{"compound": "rhombohedral TiCrC₂", "space_group": "R3̄m", "system": "+1.6% biaxial strain in the (0001) plane", "method": "PBEsol", "volume per atom [Å^3/atom]": 9.1}
{"compound": "WMoS4", "system": "sheet", "method": "LAK", "IP [eV]": 6.04}
{"compound": "monoclinic HfMoO₅", "space_group": "Pm", "system": "-3% uniaxial strain along [100]", "method": "PET-OMAD-S+D3(BJ) (machine-learned potential)", "E(ε) − E(0) [meV atom⁻¹]": 5.681, "longitudinal stress in uniaxial tension (+) or compression (−) [GPa]": -4.689}
{"compound": "Ru3Co2Ni", "space_group": "P4/mmm", "method": "SevenNet-l3i5 (machine-learned potential)", "frequency of the lowest Γ-point optical mode (negative values denote imaginary frequencies) [1/cm]": 114.8}
{"compound": "tetragonal Bi", "space_group": "I4₁/amd", "method": "r2SCAN", "electronic DOS in a window of about ±0.2 eV centered on the Fermi energy [states/eV per atom]": 0.528, "⟨v_F⟩ [10⁵ m/s]": 14.83}
{"compound": "orthorhombic ZrPtSi", "space_group": "Pnma", "experimental value": "volume = 16.17 Å³/atom (295 K, diffraction)", "method": "PBEsol", "volume per atom [Å^3/atom]": 16.1}
{"compound": "CuPt-ordered InAlP2", "space_group": "R3m", "method": "GFN1-xTB (tight binding)", "ΔE relative to the P4̄m2 configuration [meV atom⁻¹]": -0.515}
{"compound": "monoclinic WCr₃O₁₂", "space_group": "Pm", "method": "WC", "remark": "doubtful: it includes the strain energy of another functional's geometry", "formation energy [eV per atom]": -1.83}
{"compound": "hexagonal ordered W₀.₅Mo₀.₅SeTe", "space_group": "P6̄m2", "method": "LDA (VWN)", "electron band mass [mₑ]": 0.65}
{"compound": "trigonal ordered Hg₀.₂₅Zn₀.₇₅S", "space_group": "P3m1", "system": "-1.5% biaxial strain in the (0001) plane", "method": "PET-OMat-S (machine-learned potential)", "volume per atom [Å^3/atom]": 21.3}
{"compound": "zinc-blende AlP", "space_group": "F4̄3m", "experimental value": "electronic permittivity = 7.5 (sphalerite, derived from refractive index measurements), refractive index = 3 (zincblende, at 500 nm)", "method": "PBE", "average ε_∞": 8.130, "long-wavelength refractive index n_∞ averaged over polarisation directions": 2.851, "birefringence (n_e − n_o)": 0.000}
{"compound": "rhombohedral ordered Cd₀.₂Hg₀.₂Zn₀.₆S", "space_group": "R3m", "system": "-0.75% biaxial strain in the (11-20) plane", "method": "PBEsol", "hole eff. mass (directional harmonic avg.) [mₑ]": 0.392, "E(ε) − E(0) [meV atom⁻¹]": 0.958, "average in-plane stress (tensile positive) [GPa]": -0.834}
{"compound": "In2AlGaP3As", "space_group": "Amm2", "method": "PET-OMat-S+D3(BJ) (machine-learned potential)", "volume per atom [Å^3/atom]": 23.4}
{"compound": "monoclinic V₆O₁₃", "space_group": "C2/m", "system": "-1.5% biaxial strain in the (001) plane", "experimental value": "unstrained V6O13 (C2/m): volume = 11.49 Å³/atom (diffraction)", "method": "PBE", "volume per atom [Å^3/atom]": 11.5}
{"compound": "orthorhombic Ga₃As₂Sb", "space_group": "Imm2", "system": "-1% biaxial strain in the (100) plane", "method": "PBE", "E(ε) − E(0) [meV atom⁻¹]": 2.021, "average in-plane stress (tensile positive) [GPa]": -1.213}
{"compound": "orthorhombic WTa₃O₈", "space_group": "Cmmm", "method": "revPBE", "volume per atom [Å^3/atom]": 11.9}
{"compound": "rhombohedral ordered ZnSn₀.₅Si₀.₅O₃", "space_group": "R3", "system": "+1% biaxial strain in the (11-20) plane", "method": "r2SCAN", "computed E_gap [eV]": 2.67}
{"compound": "trigonal YScAlN₃", "space_group": "P3m1", "method": "LAK", "formation energy [eV per atom]": -1.59}
{"compound": "FeCo2Ni", "space_group": "P-6m2", "method": "PBE", "electronic DOS in a window of about ±0.2 eV centered on the Fermi energy [states/eV per atom]": 1.048, "⟨v_F⟩ [10⁵ m/s]": 2.599, "near-E_F spin polarization [%]": -62.15, "maximum local spin moment [μ_B]": 2.350}
{"compound": "rhombohedral Pb₃HgTe₄", "space_group": "R3m", "method": "rev-vdW-DF2", "volume per atom [Å^3/atom]": 43.1}
{"compound": "trigonal WZrS₃Se", "space_group": "P3m1", "method": "GFN1-xTB (tight binding)", "remark": "doubtful: it relaxed to a cell whose proportions differ from the given one's by over 8%", "electronic DOS in a window of about ±0.2 eV centered on the Fermi energy [states/eV per atom]": 0.456}
{"compound": "InSbSe3", "space_group": "R3m", "system": "+1.5% biaxial strain in the (0001) plane", "method": "rVV10", "electron band mass [mₑ]": 0.33}
{"compound": "tetragonal ordered PbHf₀.₅Ti₀.₅O₃", "space_group": "P4/mmm", "method": "LAK", "formation energy [eV per atom]": -2.78}
{"compound": "orthorhombic Eu₃La₃Ga₂O₁₀", "space_group": "Fmm2", "method": "PBEsol", "volume per atom [Å^3/atom]": 14.1}
{"compound": "rhombohedral HfMoFe₂Sb₂", "space_group": "R3m", "system": "+1.5% biaxial strain in the (0001) plane, other dimensions held", "method": "PBEsol", "computed E_gap [eV]": 0.41}
{"compound": "rhombohedral YAlO₃", "space_group": "R32", "method": "r2SCAN", "remark": "without LO-TO splitting", "top zone-centre optical mode [1/cm]": 716}
{"compound": "tetragonal YMn₄Ga₈", "space_group": "I4/mmm", "method": "PBE", "volume per atom [Å^3/atom]": 15.5}
{"compound": "ScGaN2", "space_group": "C2/m", "method": "PBE", "volume per atom [Å^3/atom]": 10.7}
{"compound": "orthorhombic Na₃AlSiSe", "space_group": "Ima2", "method": "SevenNet-0+D3(BJ) (machine-learned potential)", "remark": "without LO-TO splitting", "top zone-centre optical mode [1/cm]": 380}
{"compound": "monoclinic BiMnSnO₅", "space_group": "C2/m", "method": "PBE+U", "volume per atom [Å^3/atom]": 15.3}
{"compound": "trigonal In₄B₂NSb₅", "space_group": "P3m1", "method": "r2SCAN", "electronic DOS in a window of about ±0.4 eV centered on the Fermi energy [states/eV per atom]": 0.337}
{"compound": "hexagonal TiTaAlC", "space_group": "P6̄m2", "method": "MACE-MPA-0 (machine-learned potential)", "volume per atom [Å^3/atom]": 14.1}